TiMoN2 (P-3m1, #164) / DFT-PBEsol / density of states within about 0.4 eV of the Fermi level: 0.515 states/eV per atom / spin polarisation near the Fermi level: -1.18 % / largest spin moment on one atom: 0.358 μB
rock-salt HfC (Fm-3m), +1% biaxial strain in the (110) plane / DFT-PBE / density of states within about 0.2 eV of the Fermi level: 0.141 states/eV per atom / energy relative to the unstrained cell: 3.973 meV/atom / mean in-plane stress, positive in tension: 5.097 GPa
WCr7N8 (P3m1), on the lattice of WMo7N8 / DFT-PBEsol (remark: doubtful) / density of states within about 0.4 eV of the Fermi level: 0.759 states/eV per atom
MnFe4Pt2Ni3 (P4mm, #99) / PET-OMat-S (machine-learned potential) / lowest optical phonon at the zone centre (negative if imaginary): 54.91 cm⁻¹
Ti5Mo2C3N4 (Imm2, #44), +3% isotropic strain within the (100) plane / vdW-DF-cx (remark: doubtful: the average over energy may be far from the value at the Fermi level itself, and can even change the other way) / density of states within about 0.4 eV of the Fermi level: 0.441 states/eV per atom
In3Al2As4Sb (R3m, #160) / PBE+D3 / volume: 27.9 Å³ per atom
HfVN2 (P-6m2, #187) / DFT (LDA) / density of states within about 0.2 eV of the Fermi level: 0.432 states/eV per atom / mean Fermi velocity: 3.336 10⁵ m/s
Ga (Cmce), +1% biaxial strain in the (100) plane / DFT-PBEsol (remark: doubtful: the k-mesh, or the interpolation on it, may be too coarse) / lattice constant a: 4.480 Å / density: 5.933 g/cm³ / mean distance to the nearest neighbour: 2.502 Å / shortest distance from Ga to its first shell of neighbours: 2.502 Å / longest distance from Ga to its first shell of neighbours: 2.771 Å / strain normal to the (100) plane: -1.495 % [experimental value: Ga (Cmce): a = 4.523, b = 7.661, c = 4.524 Å (diffraction, on the paper's own axes); unstrained Ga (face-centred orthorhombic, Cmce): density = 5.91 g/cm³ (293 K)]
Ru4Mo3 (R-3m) / PET-OMat-S (machine-learned potential) / volume: 14.7 Å³ per atom
NaAsS2 (R-3m, #166), under an applied pressure of 4.5 GPa / PBE+D3(BJ) / volume: 18.2 Å³ per atom [experimental value: NaAsS2 (P21/c) at ambient pressure: volume = 23.13 Å³/atom (diffraction)]
Sr2TiRuO6 (P4/mbm, #127), -2% isotropic strain within the (001) plane / DFT-PBE / lattice constant a: 5.439 Å / lattice constant c: 8.101 Å / density: 5.822 g/cm³ / mean distance to the nearest neighbour: 2.085 Å / shortest distance from Ru to its first shell of neighbours: 1.961 Å / longest distance from Ru to its first shell of neighbours: 2.055 Å
PtCu (P4/mmm, #123), under an applied pressure of 9 GPa / DFT-PBE / volume: 13.4 Å³ per atom
SnO, sheet, +1% biaxial strain in its plane / hybrid DFT (HSE06) / electron affinity: 2.76 eV
IrPt2TiSi4 (Pm) / MACE-MPA-0 (machine-learned potential) (remark: without LO-TO splitting) / highest zone-center phonon frequency: 355 cm⁻¹
SnGe4Si7 (Cm), +2.25% uniaxial strain along [010], other dimensions held / DFT-PBE / energy relative to the unstrained cell: 5.077 meV/atom / uniaxial stress, positive in tension: 3.137 GPa
WMoO6 (Amm2) / HSE06@PBE / calculated smallest direct gap: 2.514 eV